Calculations on tetragonal MoSiSb in P4/nmm, tetragonal with r²SCAN yield a volume of 17 Å³ per atom.
Calculations on C54 titanium digermanide (ε_biax = -0.5% in the (001) plane) with HSE03 yield a volume of 16 Å³ per atom. As measured, unstrained TiGe2 (Fddd) has a volume of 15.97 Å³/atom (diffraction).
Calculations on orthorhombic KCrO2 (potassium chromite) in Cmcm, orthorhombic with r²SCAN yield a volume of 12 Å³ per atom. Experimentally, KCrO2 (R-3m) has a volume of 11.97 Å³/atom (diffraction).
With r²SCAN, we obtain for tetragonal Hf3Si2 (hafnium silicide) in P4/mbm, tetragonal (ε_biax = -3% in the (110) plane) a volume of 17 Å³ per atom.
Calculations on tetragonal CsNaPdH2 (cesium sodium palladium hydride) in I4mm, tetragonal (ε_biax = -0.75% in the (001) plane) with PBEsol yield a volume of 21 Å³ per atom.
With rSCAN, we obtain for V3Ta2NbC6 in P-3m1 a volume of 10 Å³ per atom.
With PBEsol, we obtain for tetragonal intermetallic V2Ir3In in P4/mmm, tetragonal a volume of 14 Å³ per atom.
With HSE06, we obtain for monoclinic ordered Zr0.5Ti1.5N2O in Cm, monoclinic a volume of 11 Å³ per atom.
With rVV10, we obtain for trigonal TiZrPtS6 (titanium zirconium platinum sulfide) in P3m1, trigonal a volume of 21 Å³ per atom.
With HSE06+D3(BJ), we obtain for monoclinic ordered TiS0.5Se1.5 in Pm, monoclinic (-3% strain applied along the [100] axis) a volume of 19 Å³ per atom.
Calculations on MnCo2Al in Fm-3m (+2.4% biaxial strain in the (111) plane) with OFR2 yield a volume of 12 Å³ per atom.
Calculations on tetragonal intermetallic TaPd in P4/mmm, tetragonal with AM05 yield a volume of 16 Å³ per atom.